{"formula": "high quartz (silica)", "xc": "DFT-PBE", "energy relative to the C2/c phase [meV per atom]": -27.77}
{"formula": "Co₂NiSi₂Ti", "sg": "Pmc2₁", "xc": "DFT-PBEsol", "average volume per atom [Å³ per atom]": 11.4}
{"formula": "4H-silicon carbide", "sg": "P6₃mc", "xc": "SCAN", "remark": "doubtful: it includes the strain energy of another functional's geometry", "energy relative to the P3m1 phase [meV per atom]": -0.24}
{"formula": "Sc3C2F", "sg": "P-3m1", "xc": "DFT (r2SCAN)", "conduction-band effective mass [m_0]": 0.43}
{"formula": "rocksalt germanium carbide", "sg": "Fm3̄m", "case": "ε_biax = +1.5% in the (001) plane", "xc": "DFT-PBEsol", "average volume per atom [Å³ per atom]": 10.4}
{"formula": "nickel monoaluminide", "sg": "P6̄m2", "xc": "DFT-PBEsol", "ΔH_f [eV/atom]": -0.48, "measured": "NiAl (Pm-3m): formation enthalpy -121 kJ/mol"}
{"formula": "Mg₂O₃Zn", "sg": "P3̄m1", "case": "under uniaxial strain of +1.6% in the [0001] direction, other dimensions fixed", "xc": "DFT-PBEsol", "static k value": 15.6}
{"formula": "aluminum antimonide", "sg": "Cmcm", "case": "-1.5% [010] uniaxial strain", "xc": "revPBE", "calculated energy gap [eV]": 0.00, "measured": "unstrained AlSb (zincblende, F-43m): band gap 1.6 eV (0 K)"}
{"formula": "Ge₂NOP", "sg": "Cc", "case": "ε_biax = +2.4% in the (001) plane", "xc": "PET-OMat-S (machine-learned potential)", "average volume per atom [Å³ per atom]": 17.8}
{"formula": "RuRhCo2Al4", "sg": "Pmm2", "case": "-0.8% uniaxial strain along [010]", "xc": "DFT-PBEsol", "density of states within about 0.4 eV of the Fermi energy [states/eV per atom]": 0.393, "energy relative to the unstrained structure [meV per atom]": 0.839, "tension-positive uniaxial stress [GPa]": -2.564}
{"formula": "Ag₃Cs₅", "sg": "P3m1", "xc": "DFT-PBE", "calculated energy gap [eV]": 0.00}
{"formula": "Al₂O₆PbZr", "sg": "R32", "xc": "DFT-PBEsol", "average volume per atom [Å³ per atom]": 10.4}
{"formula": "HfPdSe₄", "sg": "P2/m", "case": "ε_biax = +3% in the (100) plane", "xc": "DFT-PBE", "remark": "doubtful", "density of states within about 0.2 eV of the Fermi energy [states/eV per atom]": 0.227}
{"formula": "Chevrel-phase Mo₆PbS₈", "case": "+3% (0001) biaxial strain, out-of-plane dimension fixed", "xc": "DFT (LDA)", "remark": "doubtful", "density of states within about 0.4 eV of the Fermi energy [states/eV per atom]": 0.498}
{"formula": "AlInN₂", "sg": "R3m", "case": "at the lattice parameters of GaAlN₂", "xc": "rev-vdW-DF2", "calculated lowest direct bandgap [eV]": 1.286, "measured": "Al0.5In0.5N (alloy, wurtzite, P63mc): optical gap 2.56 eV (film, sputtered on sapphire, degenerate n-type 10^20-10^21 cm-3, Burstein-Moss shifted)"}
{"formula": "AlGaS₆Sc₂", "sg": "R3", "case": "-2% [0001] uniaxial strain", "xc": "PET-OMAD-S+D3(BJ) (machine-learned potential)", "energy relative to the unstrained structure [meV per atom]": 1.791, "tension-positive uniaxial stress [GPa]": -1.526}
{"formula": "AuCu3-type Sn₃Y", "sg": "Pm3̄m", "xc": "DFT-PBE", "D_calc [g/cm³]": 7.009, "avg. NN distance r_NN [Å]": 3.341, "a-axis lattice constant [Å]": 4.724, "⟨d_NN⟩ (Y site, 12-fold coordination) [Å]": 3.341, "measured": "a = 4.667 Å (experimental value quoted from Kawashima et al.)"}
{"formula": "TaO2", "sg": "Pa-3", "xc": "DFT (LDA)", "a-axis lattice constant [Å]": 4.993, "D_calc [g/cm³]": 11.36, "avg. NN distance r_NN [Å]": 2.041, "measured": "TaO2 (phase not stated): density 10 g/cm³ (tetragonal)"}
{"formula": "Cd₄S₃Te", "sg": "P4̄3m", "xc": "DFT (LDA)", "hole effective mass (harmonic mean over directions) [m_0]": 0.171}
{"formula": "IrRu₂Ti", "sg": "P4/mmm", "xc": "DFT (r2SCAN)", "average volume per atom [Å³ per atom]": 14.4}
{"formula": "SnGeTe4", "sg": "Cmmm", "xc": "HSE03", "calculated energy gap [eV]": 0.00}
{"formula": "WC-type niobium nitride", "case": "+0.5% [0001] uniaxial strain", "xc": "DFT (r2SCAN)", "remark": "without LO-TO splitting", "top zone-centre optical mode [cm⁻¹]": 526}
{"formula": "GeO₃Sn", "sg": "Pm3̄m", "xc": "DFT-PBE", "frequency of the lowest Γ-point optical mode (negative values denote imaginary frequencies) [cm⁻¹]": -232.1}
{"formula": "In₂SSe", "sg": "R3m", "case": "sheared by +2.25% between the [11̄00] and [0001] axes", "xc": "DFT (LDA)", "remark": "without LO-TO splitting", "top zone-centre optical mode [cm⁻¹]": 271}